First-principles data

With HSE, we obtain for Bi2Ge7Te10 (space group R3m, rhombohedral) a calculated band gap of 0.28 eV. Calculations on CrPdKF6 (space group R3, rhombohedral) with r2SCAN+U yield a maximum atomic magnetic moment μ_max of 2.47 Bohr magnetons, a μ_0M of 0.43 T and an energy of the lowest non-ferromagnetic order relative to the ferromagnetic state of 17 meV per magnetic atom. Calculations on CaNaCl3 (space group Imm2, orthorhombic) with r2SCAN+rVV10 yield an E_form of -2.52 eV/atom. With GGA-PBE, we obtain for K2CaXeO6 (space group Fm-3m) a volume per atom of 14.8 Å^3/atom. Calculations on Mn2F5 (space group C2/m, monoclinic) with r2SCAN+U fit to orders yield a magnon bandwidth from energy mapping of 110 meV, a Curie–Weiss temperature Θ_CW from exchange parameters fitted to magnetic orderings of 347 K, a spin-wave speed c from a spin model fitted to the energies of magnetic orderings of 8.3 km/s and a T_N^MF (total-energy mapping) of 460 K. In the lab, Mn2F5 (phase not stated) shows a Curie-Weiss temperature of -45 K (magnetic susceptibility). Calculations on Sn2Au3K (space group C2/c, monoclinic) with r²SCAN yield a calculated band gap of 0.00 eV. With r²SCAN, we obtain for W3N5H3 (space group R3m, rhombohedral) an E_form of -0.46 eV/atom. Calculations on BaCs2Ge4 (space group I-42m, tetragonal) with HSE yield a calculated band gap of 0.85 eV. With GGA-PBE, we obtain for SnC2O4 (space group C2/c) a volume per atom of 17.1 Å^3/atom. Calculations on CuMn2O4 (space group P4122) with r²SCAN yield a volume per atom of 10.4 Å^3/atom. When CuMn2O4 (Fd-3m) is measured, the volume is 10.25 Å³/atom (diffraction). With r²SCAN, we obtain for ReAlMn2O6 (space group P2_1/c, monoclinic) a net magnetization of 0.00 μB per atom. Calculations on olivine-type MgLiPO4 with r2SCAN0 yield a calculated band gap of 8.98 eV.